Simulation summary

compound, symmetry, case, method, volume [Å³ per atom], observed
ordered InSe0.625S0.375, Cm, -, PBE+D3(BJ), 28.1, -
Ag2PdSn intermetallic, Pm, -0.5% equibiaxial strain in (100), r²SCAN, 17.7, -
lead hafnium titanium oxide (Pb2HfTiO6), Pmm2, "ε_[010] = +1%, uniaxial", SevenNet-l3i5 (machine-learned potential), 14.0, -
In5ScN6, P31m, -, LDA, 14.9, -
Sn5Si3, P-43m, -, r²SCAN, 29.1, -
lithium nickel manganese oxide (Li2NiMn3O8), R3m, -, MACE-MPA-0 (machine-learned potential), 10.3, -
tantalum niobium vanadium nitride (Ta2Nb2VN5), Imm2, at 4 GPa, GGA-PBEsol, 10.1, -
silicon-XII, -, at 7.5 GPa, SCC-DFTB (tight binding), 17.0, Si (Fd-3m) at ambient pressure: volume = 20.02 Å³/atom (diffraction)
scandium indium gallium nitride (Sc3InGa2N6), Cm, -0.75% equibiaxial strain in (001), MACE-MPA-0 (machine-learned potential), 11.0, -
Cu4In3AlO8, P2/m, -1% uniaxial strain along [001], GGA-PBEsol, 12.7, -
θ-tantalum nitride, P-6m2, -, SCAN, 10.7, volume = 10.78 Å³/atom (diffraction)
perovskite thallium manganese fluoride, -, "ε_[001] = +1.5%, uniaxial", r²SCAN, 15.2, -
ZrNb5N6, Cmmm, at 3 GPa, r²SCAN, 10.9, -
Pt4Pd intermetallic, C2/m, +0.5% equibiaxial strain in (001), MACE-MPA-0 (machine-learned potential), 15.7, -
SnSi2O6, C222, at 3 GPa, rigid-ion Morse (force field), 16.3, -
BaCaF2Cl2, R-3m, -, PET-MAD-S 1.6 (machine-learned potential), 23.7, -
CsCl-type CuY, -, -, PET-OMAD-S (machine-learned potential), 20.1, -
cobalt nickel silicide (Co3Ni2Si10), C2/m, "ε_[001] = +2%, uniaxial", GGA-PBEsol, 12.7, -
2H-tungsten ditelluride, -, -, rev-vdW-DF2, 25.5, -
Li3Bi, P63/mmc, -, PET-OMat-S (machine-learned potential), 21.2, -
ordered Ge0.75Si0.25O2, P2/m, at 10 GPa, GGA-PBEsol, 8.7, -
NiPt intermetallic, R-3m, -, PET-OMat-S (machine-learned potential), 13.5, -
Ge2CTe6, C222, -, MACE-MPA-0 (machine-learned potential), 41.2, -
Tl3AsSe3, R3m, at 3 GPa, MS2, 26.0, Tl3AsSe3 (R3m) at ambient pressure: volume = 28.50 Å³/atom (diffraction)